formula  space group  system  theory  remark  volume [Å³/atom]  lab value
RhCoZnAl  F-43m, No. 216  -  DFT-r2SCAN  -  12  -
Y₂Fe₂In  Cmmm, No. 65  +1.6% (010) biaxial strain  DFT-r2SCAN  -  21  -
ScMnCu₂  P4/mmm, No. 123  -  DFT-PBEsol  -  14  -
MnFe2Pt2Ni5  P4/mmm  +0.5% uniaxial strain along [100]  DFT-PBEsol  -  12  -
ZnIn₃AsTe₄  P1, No. 1  ordering with P1 symmetry, 50% of pairs unlike  DFT-r2SCAN  -  33  -
ordered Mg₀.₂Hg₀.₂Zn₀.₆Se  Imm2, No. 44  -  PET-MAD-S 1.6 (machine-learned potential)  -  25  -
MoNbS₄  Amm2, No. 38  -  GFN1-xTB (tight binding)  doubtful: it relaxed to a cell whose proportions differ from the given one's by over 8%  17  -
CuBaOH  P4/nmm, No. 129  -  DFT-r2SCAN  -  14  -
CuMoO4-III  P-1  +1% biaxial strain in the (001) plane  DFT-r2SCAN  -  11  unstrained CuMoO4 (P-1): volume = 11.13 Å³/atom (diffraction)
Zr₃MoC₄  I4/mmm, No. 139  -  r2SCAN+SOC  -  12  -
Nb₃B₄  Immm, No. 71  -  optB86b-vdW  -  11  volume = 10.97 Å³/atom (diffraction)
Mn5V3  Cmmm  -  DFT-PBEsol  -  11  -